Calculated properties

1. hexagonal ordered InGa₀.₅Al₀.₅O₃ (space group P-6m2, hexagonal), ε_biax = +1% in the (0001) plane: GGA-PBE a 3.362 Å, lattice parameter c 12.01 Å, ρ_calc 5.963 g/cm³, mean nearest-neighbor separation 1.987 Å, shortest center-to-vertex distance in the Al coordination polyhedron 1.879 Å, longest center-to-vertex distance in the Al coordination polyhedron 1.941 Å
2. hexagonal PrCo₆Cu₃Cd₂ (space group P6₃/mmc, hexagonal): GGA-PBE a 4.947 Å, lattice parameter c 16.45 Å
3. HfSiC2 (space group P63mc): GGA-PBE a 3.315 Å, lattice parameter c 11.21 Å, ρ_calc 7.181 g/cm³, mean nearest-neighbor separation 1.980 Å, shortest center-to-vertex distance in the Si coordination polyhedron 1.904 Å, longest center-to-vertex distance in the Si coordination polyhedron 1.999 Å
4. orthorhombic Ba₂TmCoTe₅ (space group Cmc2₁, orthorhombic): GGA-PBE a 4.493 Å, lattice parameter b 20.14 Å, lattice parameter c 14.11 Å
5. A15 triniobium aluminide (space group Pm-3n, cubic): GGA-PBEsol a 5.140 Å, ρ_calc 7.478 g/cm³, mean nearest-neighbor separation 2.646 Å [experiment: a = 5.184 Å (Cr3Si type), density = 7.3 g/cm³ (A15)]
6. Hg4SSe3 (space group Cm): GGA-PBEsol (remark: doubtful) a 15.91 Å
7. Ho2GdAl2 (space group Pnnm): PBE+U a 8.224 Å, lattice parameter b 8.255 Å, lattice parameter c 7.624 Å
8. wurtzite gallium phosphide (space group P6₃mc, hexagonal), uniaxially strained by -1% along [11-20]: GGA-PBEsol a 3.829 Å, lattice parameter c 6.323 Å, ρ_calc 4.192 g/cm³, mean nearest-neighbor separation 2.343 Å, shortest center-to-vertex distance in the P coordination polyhedron 2.343 Å, longest center-to-vertex distance in the P coordination polyhedron 2.360 Å [experiment: GaP (P63mc): a = 3.839, c = 6.34 Å (nanostructure, powder X-ray diffraction); unstrained GaP (zincblende, F-43m): density = 4.13 g/cm³ (300 K)]
9. monoclinic NiZnAl₂ (space group P2₁/m, monoclinic), ε_biax = -2% in the (010) plane: GGA-PBE a 6.121 Å, lattice parameter b 3.003 Å, lattice parameter c 6.177 Å, ρ_calc 5.221 g/cm³, mean nearest-neighbor separation 2.443 Å, shortest center-to-vertex distance in the Ni coordination polyhedron 2.386 Å
10. monoclinic Pb₃Ti₂SnO₉ (space group Pm, monoclinic): r²SCAN a 5.738 Å, lattice parameter b 3.973 Å, lattice parameter c 8.946 Å, ρ_calc 8.302 g/cm³, mean nearest-neighbor separation 2.034 Å, ∠(a, c) of the conventional cell 106.0 deg
11. rhombohedral Bi₂FeAlO₆ (space group R-3, rhombohedral), ε_biax = +1% in the (0001) plane: GGA-PBE a 5.637 Å, lattice parameter c 13.25 Å, ρ_calc 8.157 g/cm³, mean nearest-neighbor separation 2.053 Å, shortest center-to-vertex distance in the O coordination polyhedron 1.944 Å, longest center-to-vertex distance in the O coordination polyhedron 2.082 Å
12. tetragonal ordered In₀.₅Ga₀.₅N (space group P-4m2, tetragonal), uniaxially strained by +4.5% along [001]: GGA-PBEsol a 3.283 Å, lattice parameter c 4.999 Å, ρ_calc 6.552 g/cm³, mean nearest-neighbor separation 2.022 Å, shortest center-to-vertex distance in the Ga coordination polyhedron 1.979 Å, longest center-to-vertex distance in the Ga coordination polyhedron 1.979 Å